At the r2SCAN level, Sr4PbTe5 (I4/mmm, #139) shows a formation energy per atom of -1.7 eV atom⁻¹. At the MACE-MPA-0 (machine-learned potential) level, Cs4Ag2CuAuTe4 (Imm2, #44) shows a transverse sound velocity vt of the polycrystalline aggregate of 1.520 km/s and a ΘD (elastic) of 150.0 K. According to PBEsol, Ti6Si2P (P-62m) has a formation energy per atom of -0.9 eV atom⁻¹. At the optB88-vdW level, ordered MoS0.5Se0.5Te (Pm, #6) shows a lowest q = 0 optical phonon frequency ν_opt (minus sign if imaginary) of 102.9 cm-1. At the r2SCAN level, ordered Hg0.25Cd0.75S0.25Te0.75 (R3m, #160) shows a mean atomic volume of 33 A^3/atom. At the r2SCAN level, SrGa4O7 (C2/c, #15) (+1.6% strain along the [001] axis, no transverse cell relaxation) shows a lowest q = 0 optical phonon frequency ν_opt (minus sign if imaginary) of 76.64 cm-1. According to HISS, stannite-type Cu2ZnSnSe4 (under biaxial strain of +2% in the (110) plane) has a mean atomic volume of 24 A^3/atom. Experiment gives unstrained Cu2ZnSnSe4 (I-42m) a volume of 22.93 Å³/atom (diffraction). According to r2SCAN, CaGeN (P4/nmm, #129) (+3% strain along the [001] axis, no transverse cell relaxation) (remark: without LO-TO splitting) has a highest-frequency Γ mode without LO–TO splitting of 700 cm-1. At the MACE-MPA-0 (machine-learned potential) level, CsRbO2 (Imm2) (remark: without LO-TO splitting) shows a highest-frequency Γ mode without LO–TO splitting of 751 cm-1. At the HLE17 level, TiVS2Te2 (P-6m2, #187) shows a net spin moment of 0.2 μB per atom. According to r2SCAN, CaSnO3 (R-3, #148) (-3% strain along the [11-20] axis, no transverse cell relaxation) has a strain energy of 9.752 meV per atom and a uniaxial tensile stress (negative in compression) of -7.859 GPa. At the PBEsol level, Ga2Sc2BN5 (Imm2) (remark: without LO-TO splitting) shows a highest-frequency Γ mode without LO–TO splitting of 859 cm-1.